Computed values

HSE06 run on cubic MgRhCuSn (space group F-43m), (110) slab, film 8.9 angstroms in thickness finished: calculated band gap = 0.00 eV
HISS run on orthorhombic Pd4Ni2Ge2Si (space group Amm2), (010) slab, film 10.9 angstroms in thickness finished: calculated band gap = 0.00 eV
HSE06 run on rhombohedral Mg3ZnGe2O8 (space group R-3m) finished: calculated band gap = 4.32 eV
r²SCAN+SOC run on tetragonal MgAu7Al2 (space group I4/mmm), (110) slab, film 8.5 angstroms in thickness finished: calculated band gap = 0.00 eV
HSEsol run on orthorhombic BaVS3, (010) slab, film 17.1 angstroms in thickness finished: calculated band gap = 0.00 eV
HSE03 run on tetragonal La4In2O (space group I4/mmm), (100) slab, film 7.3 angstroms in thickness finished: calculated band gap = 0.00 eV
rVV10 run on hexagonal SbSeCl (space group P63mc), nanosheet, 2L finished: calculated band gap = 0.66 eV
HSE06 run on orthorhombic RuFeSi (space group Cmcm), (100) slab, film 7.6 angstroms in thickness finished: calculated band gap = 0.00 eV
HSEsol run on orthorhombic BiF2Cl (space group Cmcm), (001) slab, film 3.6 angstroms in thickness finished: calculated band gap = 4.33 eV
r²SCAN+D3(BJ) run on hexagonal PtTe2 (space group P63mc), nanosheet, 2L finished: calculated band gap = 0.00 eV; vs experimental value: PtTe2 (1T monolayer, P-3m1): band gap 0.51 eV (monolayer, film, scanning tunneling spectroscopy)
HSE06 run on trigonal Li2UN2 (space group P-3m1), (11-20) slab, film 3.4 angstroms in thickness (remark: doubtful) finished: calculated band gap = 0.32 eV
LDA run on hexagonal CaAgBi (space group P63mc) finished: calculated band gap = 0.00 eV
BEEF-vdW run on monoclinic NiTa2S6 (space group C2/m), nanosheet, 1L finished: calculated band gap = 0.00 eV
r2SCAN run on tetragonal Ga3Al2As5 (space group I-4m2), (100) slab, film 8.0 angstroms in thickness finished: calculated band gap = 1.37 eV; vs experimental value: Al0.40Ga0.60As (alloy, F-43m): band gap 1.92 eV (film, 296 K, band-edge photoluminescence peak energy, composition by AES)
HSE06 run on tetragonal Au3SnSb2 (space group I4/mmm), (100) slab, film 4.0 angstroms in thickness finished: calculated band gap = 0.00 eV
AM05 run on rhombohedral Mg3V2O8 (space group R-3m) finished: calculated band gap = 3.33 eV; vs experimental value: Mg3V2O8 (Cmce): optical gap 3.85 eV (fundamental absorption boundary, optical absorption)
PBEsol run on monoclinic La3GaO (space group C2/m) finished: calculated band gap = 0.00 eV
r²SCAN+SOC run on orthorhombic MgLaRhSi2 (space group F222) finished: calculated band gap = 0.00 eV
HSE06 run on hexagonal CaIrSn (space group P-62m), (10-10) slab, film 6.2 angstroms in thickness finished: calculated band gap = 0.00 eV
optPBE-vdW run on rhombohedral KNaLiLaI6 (space group R3) finished: calculated band gap = 2.92 eV
r2SCAN run on orthorhombic AgHgSI (space group Pmma) finished: calculated band gap = 1.58 eV
HSE06 run on hexagonal Fe2Si (space group P-62m), (10-10) slab, film 22.2 angstroms in thickness finished: calculated band gap = 0.00 eV
HSE06 run on MoVC2, (10-10) film, about 10 Å thick finished: calculated band gap = 0.00 eV
HISS run on tetragonal SrNi2Ge2 (space group I4/mmm), (101) slab, film 7.6 angstroms in thickness finished: calculated band gap = 0.00 eV; vs experimental value: bulk SrNi2Ge2 (ThCr2Si2 type, I4/mmm): band gap 0 eV (a metal, no gap)
PBEsol run on tetragonal ScPt2Si2 (space group P4/nmm), (100) slab, film 5.8 angstroms in thickness finished: calculated band gap = 0.00 eV
HSE06 run on Hf2S3, slab cut parallel to the (010) plane, thickness of about 11 Å, with substitution of the outermost S by Te finished: calculated band gap = 0.00 eV
r²SCAN+SOC run on monoclinic Sc4BBr3Cl2 (space group C2/m), (010) slab, film 7.2 angstroms in thickness finished: calculated band gap = 0.00 eV
HSE03 run on trigonal TaWN2 (space group P3m1), (11-20) slab, film 7.5 angstroms in thickness (remark: doubtful: the gap is so narrow that the bands may be crossed or inverted) finished: calculated band gap = 0.11 eV
HISS run on tetragonal Mg5Y (space group P4/mmm), (101) slab, film 10.0 angstroms in thickness finished: calculated band gap = 0.00 eV
HSEsol run on orthorhombic HfRuSi (space group Pnma), (010) slab, film 4.0 angstroms in thickness finished: calculated band gap = 0.00 eV
HSE06 run on ScAsTe, slab cut parallel to the (010) plane, thickness ≈ 8 Å, indices referred to the ordered cell, P substituted for the outermost As finished: calculated band gap = 0.46 eV
r²SCAN+D4 run on orthorhombic FrCuO (space group Cmcm), (100) slab, film 12.2 angstroms in thickness finished: calculated band gap = 0.84 eV